Compound  Space group  Case  expt.  Functional  Remark  Result
Ge5 Si1 Ti2 Zr1  C2, #5  -  -  PET-OMAD-S (machine-learned potential)  -  bulk modulus 117 GPa
Ni1 Pd2  I4/mmm, #139  spins ferromagnetic  -  WC  -  magnetic moment 0.5 μB/atom
Ag2 Cl6 Na1 Y1  R3, #146  -  -  DFT-PBEsol  -  electron effective mass 0.41 m_e
Fe14CoNi  I4/mmm  -  -  DFT-r2SCAN  -  density of states within about 0.4 eV of the Fermi level 0.517 states/eV per atom; spin polarisation near the Fermi level -38.26 %; largest spin moment on one atom 2.709 μB
L12 LaPd3  Pm-3m  -  volume 18.85 Å³/atom (diffraction)  DFT-r2SCAN  -  volume 19 Å³/atom
BiPSe3  P21/m  -  -  DFT-HSE06  doubtful  electron effective mass 0.17 m_e
Ba1 Cr1 F6  R3̄m, #166  spins ferromagnetic  -  DFT-PBEsol  -  formation energy -3.1 eV/atom
C4 Ca1 Co4 Sr1  I422, #97  -  -  DFT-HSE06  -  calculated band gap 0.0 eV
Ga1 In3 N1 Sb3  Pm, #6  -  -  PET-MAD-S 1.6 (machine-learned potential)  -  bulk modulus 53 GPa
Cl6 Nb1 Rb2  Fm3̄m, #225  -  -  AM05  -  density of states within about 0.2 eV of the Fermi level 1.183 states/eV per atom; shear modulus (Hill average) 5.94 GPa; Young's modulus (Hill average) 15.11 GPa; elastic constant C11 16.87 GPa; elastic constant C12 8.07 GPa; elastic constant C44 7.27 GPa
Br3 Cs2 I3 Mo1  P3̄m1, #164  -  -  DFT-r2SCAN  -  lattice constant a 7.912 Å; lattice constant c 13.08 Å; density 4.600 g/cm³; mean distance to the nearest neighbour 2.936 Å; shortest distance from I to its first shell of neighbours 2.768 Å; longest distance from I to its first shell of neighbours 2.768 Å
Ca2 In1  P6̄2m, #189  -  -  DFT-HSE06  doubtful  density of states within about 0.2 eV of the Fermi level 0.363 states/eV per atom